First-principles data

Compound & Symmetry & Case & experiment & Functional & Remark & Result \\
\hline
Ag2BiAsS4 & C2/m, #12 & - & - & revTPSS & doubtful: the gap is so narrow that the bands may be crossed or inverted & calculated smallest direct gap 0.621 eV \\
Mn3Ni3Ge2 & Amm2, #38 & - & - & PET-OMat-S (machine-learned potential) & - & lowest zone-center optical phonon frequency (negative if imaginary) 94.67 cm⁻¹ \\
chalcopyrite CuGaSe2 & I-42d & - & volume 21.76 Å³/atom (293 K, diffraction) & revPBE+D3(BJ) & - & cell volume per atom 22 Å3/atom \\
L10 NiFe & P4/mmm, #123 & +3% equibiaxial strain in (110), other strain components zero & unstrained NiFe (alloy, Fm-3m): ordered moment 2.6 μB (for Fe, neutron diffuse scattering) & PBE & - & electronic density of states near the Fermi level (within about 0.2 eV) 0.639 states/eV per atom; mean Fermi speed 4.602 10⁵ m/s; spin polarisation in the vicinity of the Fermi level -42.41 %; largest local spin magnetic moment μ_spin 2.682 Bohr magnetons \\
AlB3N4 & Imm2, #44 & at a pressure of 3 GPa & - & HSE06@PBE & - & calculated bandgap energy 4.6 eV \\
PbMgSSe & P-6m2, #187 & - & - & rev-vdW-DF2 & - & cell volume per atom 33 Å3/atom \\
MgCd2HgSe4 & Cm, #8 & - & - & LDA & - & directional harmonic mean hole mass ⟨1/mh*⟩⁻¹ 0.183 m₀ \\
SrZrN2 & R-3m, #166 & - & - & PET-MAD-S 1.6 (machine-learned potential) & - & cell volume per atom 15 Å3/atom \\
CuCrO2 & C2/m, #12 & - & - & PW91 & - & net magnetization 0.0 μ_B/atom \\
antiperovskite Cr3GaN & - & (001) biaxial strain, ε = -1.2% & - & r2SCAN & - & electronic density of states near the Fermi level (within about 0.2 eV) 0.902 states/eV per atom; E_strain 5.883 meV per atom; mean in-plane stress σ∥ (positive = tensile) -7.381 GPa \\
CuSe & P63mc, #186 & - & CuSe (P63/mmc): density 5.99 g/cm³ (298 K) & PBE+D3(BJ) & - & ρ 5.958 g/cm^3; mean nearest-neighbor separation 2.340 Å; length of lattice vector a 3.727 Å; unit-cell edge length c 6.603 Å; shortest interatomic distance involving Cu 2.340 Å \\
Sr2TiNbO6 & P4/mmm, #123 & (001) biaxial strain, ε = +2.25% & - & MACE-MPA-0 (machine-learned potential) & - & E_strain 13.75 meV per atom; mean in-plane stress σ∥ (positive = tensile) 7.221 GPa \\
TiO2 & P42/nmc, #137 & same cell size and shape as HfO2 & unstrained TiO2 (rutile, P42/mnm): highest zone-centre phonon 826 cm⁻¹ (Raman) & PBE+U & without LO-TO splitting & maximum zone-center phonon frequency (no LO-TO splitting) 557 cm⁻¹ \\
K2TaNbO6 & P4/mmm & at 4 GPa & - & vdW-DF-cx & - & cell volume per atom 13 Å3/atom \\
TaNb2PO10 & Pm & - & - & MS2 & doubtful: it includes the strain energy of another functional's geometry & formation enthalpy -2.4 eV per atom \\
Ge2Bi2Te5 & Cm, #8 & - & - & PET-MAD-S 1.6 (machine-learned potential) & - & lowest zone-center optical phonon frequency (negative if imaginary) -85.89 cm⁻¹ \\
Ga4P2AsSb & R3m & - & - & PBE & - & modulus of rigidity (Hill average) 37.74 GPa; Young's modulus (Voigt–Reuss–Hill average) 93.79 GPa; elastic constant C11 114.3 GPa; elastic constant C12 38.06 GPa; elastic constant C13 28.10 GPa; elastic constant C33 129.4 GPa \\
CaN2 & I4/mmm, #139 & - & - & r2SCAN & without LO-TO splitting & maximum zone-center phonon frequency (no LO-TO splitting) 1587 cm⁻¹ \\
SnSiO4 & Cmmm, #65 & (001) biaxial strain, ε = -3% & - & r2SCAN & without LO-TO splitting & maximum zone-center phonon frequency (no LO-TO splitting) 923 cm⁻¹ \\
TiAl3O6 & R3, #146 & - & - & SevenNet-l3i5 (machine-learned potential) & - & elastic constant C44 101.5 GPa; Poisson's ratio (Voigt–Reuss–Hill average) 0.293; aggregate compressional wave velocity VP 9.544 km s⁻¹; polycrystalline shear wave velocity 5.165 km s⁻¹; Debye characteristic temperature from elastic data 816.6 K \\
Ga8Se5S3 & Cm & - & - & HSE06@PBE & - & calculated bandgap energy 2.0 eV \\
KLaTi2O6 & Amm2, #38 & +1% uniaxial deformation along [100] & - & PBEsol & doubtful & electron effective mass 0.61 m₀ \\
AlInN2 & R-3m, #166 & - & - & PBE & - & ρ 6.578 g/cm^3; mean nearest-neighbor separation 2.158 Å; length of lattice vector a 3.103 Å; unit-cell edge length c 15.42 Å; average Al-site bond length (6 nearest neighbors) 2.106 Å \\
WSiC2 & P3m1, #156 & +4.5% shear deformation between [1-100] and [0001] & - & LAK & - & electronic density of states near the Fermi level (within about 0.2 eV) 0.308 states/eV per atom \\
Mn2NiZn & P4/mmm, #123 & - & - & PBE & - & length of lattice vector a 2.929 Å; unit-cell edge length c 6.136 Å; ρ 7.381 g/cm^3; mean nearest-neighbor separation 2.552 Å; minimum distance from Zn to its nearest neighbors 2.629 Å; maximum first-shell bond length around zinc 3.068 Å \\
Ga3AlP4 & P3m1, #156 & - & - & HSE06@PBE & - & calculated bandgap energy 2.2 eV \\
MnSnBi & Fmmm & -1.5% biaxial strain in the (010) plane & - & LDA & - & net magnetization 1.0 μ_B/atom \\
Sn3CdS4 & C2/m & - & - & vdW-DF-C09 & - & cell volume per atom 23 Å3/atom \\
Si2C3 & I-4m2, #119 & [001] axis strained by +2.4%, remaining dimensions unchanged & - & r2SCAN & - & electron effective mass 0.37 m₀ \\
SnGeS2Se2 & - & sheet, -1% uniaxial strain along the shortest lattice vector & - & PBEsol & - & conduction band minimum below the vacuum level 5.5 eV \\
Al2NAs & P3m1, #156 & - & - & PBE & - & cell volume per atom 16 Å3/atom \\
In2GaAlSb4 & P-42m, #111 & - & - & MACE-MPA-0 (machine-learned potential) & - & bulk elastic modulus 46 GPa \\